DFT results

Experimentally, bulk Pt2SrAs2 (CaBe2Ge2 type, P4/nmm) has a band gap of 0 eV (a metal, no gap). r²SCAN gives the Pt<sub>2</sub>SrAs<sub>2</sub> (010) surface in P2<sub>1</sub>/c, No. 14 (slab thickness = 4.5 Å) a calculated bandgap energy of 0.00 eV.

Measurements on bulk In3PAs2 (alloy, F-43m) find a band gap of 0.7 eV (0 K, transmission edge and photoluminescence). HSE gives the In<sub>3</sub>PAs<sub>2</sub> (10-10) surface in P-3m1, No. 164 (slab thickness = 3.4 Å) a calculated bandgap energy of 0.00 eV.

mBJ gives MgCa<sub>3</sub>O<sub>4</sub> in Cmmm, No. 65 a calculated bandgap energy of 5.46 eV.

HSE12s gives the Ni<sub>3</sub>PtSc<sub>4</sub> (11-20) surface in R-3m, No. 166 (slab thickness = 6.7 Å) a calculated bandgap energy of 0.00 eV.

DFT-LDA predicts that the Ga<sub>2</sub>In<sub>2</sub>S<sub>5</sub>Se (100) surface in C2, No. 5 (slab thickness = 4.6 Å) has a calculated bandgap energy of 0.64 eV.

r²SCAN predicts that the Al<sub>5</sub>PtCo<sub>4</sub> (110) surface in P4/mmm, No. 123 (slab thickness = 7.9 Å) has a calculated bandgap energy of 0.00 eV.

HISS+SOC predicts that double perovskite YSr<sub>2</sub>SbO<sub>6</sub> has a calculated bandgap energy of 6.88 eV.

HSE gives the (110) surface of LaGa4Al in Cmcm (8.6 Å film) a calculated bandgap energy of 0.00 eV.

HSE predicts that the (110) surface of PdAu3In in Cmcm (8.0 Å film) has a calculated bandgap energy of 0.00 eV.

HSE gives the (100) surface of Y2PdGe2 in P4/mbm (13.5 Å film) a calculated bandgap energy of 0.00 eV.

HSE gives PdYAs in P6<sub>3</sub>mc, No. 186 a calculated bandgap energy of 0.00 eV.

As measured, bulk YPd3 (Pm-3m) has a band gap of 0 eV (a metal, no gap). r²SCAN predicts that the (111) surface of L12 YPd3 in Pm-3m (9.4 Å film) has a calculated bandgap energy of 0.00 eV.

HSE gives MgYSn2 in I4/mmm a calculated bandgap energy of 0.00 eV.

r²SCAN gives InCu<sub>4</sub>La in Cmmm, No. 65 a calculated bandgap energy of 0.00 eV.

HSE gives Al<sub>2</sub>In<sub>2</sub>PSbAs<sub>2</sub> in Cmm2, No. 35 a calculated bandgap energy of 1.09 eV.

HISS predicts that a (11-20)-oriented surface of RbBiF<sub>6</sub> (rubidium hexafluorobismuthate) in R-3, No. 148 (slab thickness = 7.8 Å) has a calculated bandgap energy of 6.47 eV.